Simulation summary

| Compound | Space group | System | observed | Method | Remark | Theoretical band gap [eV] |
|---|---|---|---|---|---|---|
| triclinic silver dimolybdate | - | (100) plane strained biaxially by -2% | unstrained Ag2Mo2O7 (P-1): band gap = 2.63 eV (diffuse reflectance) | r2SCAN-L | - | 2.13 |
| rhombohedral AuAgPd2In | No. 160 | - | - | HSE06 | - | 0.00 |
| Li9BiSb2 | Immm | +1.5% biaxial strain in the (001) plane | - | evGW@r2SCAN | doubtful: the k-mesh, or the interpolation on it, may be too coarse | 1.10 |
| monoclinic Tl2BiO5 | No. 15 | -0.75% [100] uniaxial strain | - | r2SCAN | - | 0.00 |
| Sr2Fe4GeP3 | Amm2 | - | - | LDA | - | 0.00 |
| Sr3V2O8 | C2 | +1.6% biaxial strain in the (001) plane, other dimensions held | unstrained Sr3V2O8 (R-3m): band gap = 3.45 eV (powder, 295 K, UV-visible diffuse reflectance) | HSE06 | - | 5.21 |
| 4H-zinc sulfide | - | +2% [0001] uniaxial strain | unstrained ZnS (4H, P63mc): band gap = 3.85 eV | HSE06@PBE | - | 3.30 |
| tetragonal Sc4BiS3 | No. 139 | -2% [110] uniaxial strain | - | PBEsol | - | 0.00 |
| tetragonal AgInSnTe4 | No. 82 | - | - | evGW0@r2SCAN | - | 1.48 |
| rhombohedral Ni2AuIn4 | No. 166 | - | - | vdW-DF3-opt2 | - | 0.00 |
| C10H2F4O2Te | P-1 | - | - | HSEsol | - | 3.61 |
| trigonal HfZr2SiC4 | No. 156 | at 2.5 GPa | - | HSE06 | - | 1.38 |
| tetragonal ZrSnO4 | No. 109 | - | - | HSE06 | - | 4.11 |
| orthorhombic La4AsSe2S | No. 69 | - | - | vdW-DF2 | - | 0.00 |
| Mn3B4 | Immm | -0.8% biaxial strain in the (100) plane | unstrained Mn3B4 (Immm): band gap = 0 eV (metallic, no gap) | PBEsol+DMFT | - | 0.00 |
| trigonal Sn2Si5C | No. 156 | - | - | PBEsol | - | 0.00 |
| tetragonal V5W3Pd4 | No. 107 | I4mm ordered phase, 33% dissimilar pairs | - | HISS | - | 0.00 |
| cubic HfRh3B | No. 221 | - | - | vdW-DF-cx | - | 0.00 |
| Sr3RuO6 | C2/m | -1.5% uniaxial strain along [100] | - | PBEsol | - | 0.00 |
| hexagonal KSrCO3F | No. 187 | (0001) plane strained biaxially by -3% | unstrained KSrCO3F (P-6m2): optical gap = 6.36 eV (single crystal, UV transmission cut-off wavelength) | GW (G₀W₀@PBE) | - | 6.84 |
| orthorhombic Ni3Pd3AgBi | No. 38 | non-spin-polarized | - | HSE06 | - | 0.00 |
| orthorhombic aluminum niobate | No. 63 | in the unit cell of AlVO4 | - | QSGW | - | 6.78 |
| trigonal InTe2 | No. 164 | (10-10) plane strained biaxially by +0.5% | - | HSE06 | - | 0.00 |
| monoclinic Ti8Si2C3N | No. 8 | shear strain of +1.5% between the [001] and [010] directions | - | PBEsol | - | 0.00 |
| monoclinic HfTi2VN4 | No. 8 | - | - | PBEsol | - | 0.00 |
| cubic MgMo5Se8 | No. 216 | - | - | AM05 | doubtful: the gap is so narrow that the bands may be crossed or inverted | 0.10 |
| monoclinic Ba4Sr3MgGe4 | No. 6 | in the unit cell of Ba4Sr3MgSi4 | - | HSE06 | - | 0.47 |
| rhombohedral BiAlO3 | R3c | -2.4% uniaxial strain along [11-20] | - | LDA | - | 2.83 |
| A15 V3Pt | - | -3% [111] uniaxial strain | unstrained V3Pt (Pm-3n): band gap = 0 eV (a metal, no gap) | PBEsol | - | 0.00 |
| HfTiW2Si2 | Amm2 | - | - | PBEsol+DMFT | - | 0.00 |
| Hf3Zr3RhSb2 | P-62m | - | - | HSE06 | - | 0.00 |
| tetragonal tungsten digermanide | No. 139 | - | - | SCAN+rVV10 | - | 0.00 |